Simulation summary

| crystal | space group | case | measured | theory | remark | result |
|---|---|---|---|---|---|---|
| TiMoN | P3m1 | - | - | PBEsol | - | density 7.302 g/cm³; mean distance to the nearest neighbour 2.066 Å; lattice constant a 2.994 Å; lattice constant c 4.625 Å; mean distance from the Ti site to its 3 nearest neighbours 2.051 Å |
| GeSi4 | R3m | - | - | PBEsol | - | lattice constant a 3.873 Å; lattice constant c 47.40 Å; density 2.993 g/cm³; mean distance to the nearest neighbour 2.360 Å; shortest distance from Ge to its first shell of neighbours 2.381 Å; longest distance from Ge to its first shell of neighbours 2.401 Å |
| PbBi2Te4 | - | sheet | - | MACE-MPA-0 (machine-learned potential) | without LO-TO splitting | highest zone-center phonon 164 cm-1 |
| FeCo | Cmmm | at 6 GPa | FeCo (Pm-3m) at ambient pressure: volume 11.66 Å³/atom (diffraction) | EAM (force field) | - | volume 11 Å³/atom |
| GaInPSb | I-4m2 | - | - | PBE | - | calculated band gap 0.0 eV |
| 2-manganese tetraphosphide | P-1 | - | - | PET-OMat-S (machine-learned potential) | - | formation energy -0.4 eV/atom |
| LuCsS2O8 | C2/m | +0.5% biaxial strain in the (100) plane | - | PBE | - | volume 19 Å³/atom |
| Zr3HfS2Se6 | Pm | -3% uniaxial strain along [010] | - | PBE+D3(BJ) | - | lattice constant a 6.446 Å; lattice constant b 3.596 Å; lattice constant c 12.03 Å; density 5.895 g/cm³; mean distance to the nearest neighbour 2.604 Å; shortest distance from Hf to its first shell of neighbours 2.521 Å |
| AlFeBi2O6 | C2/m | at 2 GPa | - | PBEsol | - | lattice constant a 5.439 Å; lattice constant b 5.291 Å; lattice constant c 7.573 Å; density 9.095 g/cm³; mean distance to the nearest neighbour 1.963 Å; shortest distance from Al to its first shell of neighbours 1.872 Å |
| Mn2BiPO6 | R3m | - | - | PBE | - | largest spin moment on one atom 3.824 μB |
| In3Al2GaP3As3 | Cm | -2% uniaxial strain along [001] | - | PBE | - | electron effective mass 0.06 m_e |
| Sn2CuAg5 | Pmm2 | -3% biaxial strain in the (010) plane | - | PBE | - | longest distance from Cu to its first shell of neighbours 3.116 Å; strain normal to the (010) plane 4.736 % |
| M'-type yttrium tantalate | - | +1.2% biaxial strain in the (010) plane | - | PBEsol | - | longest distance from Ta to its first shell of neighbours 2.205 Å; strain normal to the (010) plane -1.138 % |
| NbFePb2O6 | P4/mmm | +1.6% biaxial strain in the (001) plane, other dimensions held | - | r2SCAN | - | magnetic moment 0.5 μB/atom |
| Na3NbS4 | P-43m | - | - | PBEsol | - | shear modulus (Hill average) 3.17 GPa; Young's modulus (Hill average) 8.50 GPa; elastic constant C11 21.88 GPa; elastic constant C12 2.31 GPa; elastic constant C44 1.13 GPa |
| Sr2H3NO6 | P-62m | - | - | GW (G0W0 from PBE) | - | calculated smallest direct gap 6.915 eV |
| ordered Cd0.5Mg0.5S | P-6m2 | - | - | LDA | doubtful: it includes the strain energy of another functional's geometry | formation energy -0.8 eV/atom |
| BiGa2Cl | P-6m2 | - | - | revPBE | - | density of states within about 0.2 eV of the Fermi level 0.269 states/eV per atom |
| RuMn2O4 | Cmce | - | - | PBE+U | - | formation energy -1.6 eV/atom |
| YIn2ScN4 | P3m1 | +1.5% biaxial strain in the (11-20) plane | - | MACE-MPA-0+D3(BJ) (machine-learned potential) | - | volume 16 Å³/atom |
| SnPbSTe | R3m | -1% biaxial strain in the (0001) plane | - | LDA | - | energy relative to the unstrained cell 1.496 meV/atom; mean in-plane stress, positive in tension -0.885 GPa |
| GeSiN2O | Cm | -1.2% biaxial strain in the (001) plane | - | SCAN | - | volume 13 Å³/atom |
| FeTiH2 | Cmmm | -0.8% biaxial strain in the (001) plane | - | PBE | - | calculated band gap 0.0 eV |
| ordered Si0.5Sn0.5 | Fm-3m | - | - | MACE-MPA-0 (machine-learned potential) | without LO-TO splitting | highest zone-center phonon 173 cm-1 |
| MnFe3 | P2/m | +2.25% shear strain between [001] and [010] | - | PBEsol | - | magnetic moment 1.7 μB/atom |
| TiTaBa2O6 | Fm-3m | - | - | TPSS | doubtful: it includes the strain energy of another functional's geometry | formation energy -3.1 eV/atom |
| Pt3Pd2Ni3Si4 | Pm | - | - | MACE-MPA-0 (machine-learned potential) | - | formation energy -0.6 eV/atom |
| wurtzite GaAs | P63mc | - | GaAs (P63mc): highest zone-centre phonon 267 cm⁻¹ (nanostructure, Raman scattering at room temperature) | PBE+D4 | without LO-TO splitting | highest zone-center phonon 267 cm-1 |
| ordered CdSe0.5S0.5 | P-4m2 | - | - | PBE | - | lattice constant a 4.289 Å; lattice constant c 6.068 Å; density 4.997 g/cm³; mean distance to the nearest neighbour 2.606 Å |
| wurtzite indium(III) phosphide | P63mc | - | InP (zinc blende, F-43m): highest zone-centre phonon 305 cm⁻¹ (single crystal, 300 K, Raman scattering) | r2SCAN | without LO-TO splitting | highest zone-center phonon 334 cm-1 |
| HfCSi4N8 | Pm | - | - | PBE | - | calculated smallest direct gap 2.005 eV |
| InOCl (indium oxychloride) | - | atomically thin sheet, -1.2% biaxial strain in its plane | - | optB88-vdW | - | energy relative to the unstrained cell 2.715 meV/atom; mean in-plane stress, positive in tension -1.498 N/m |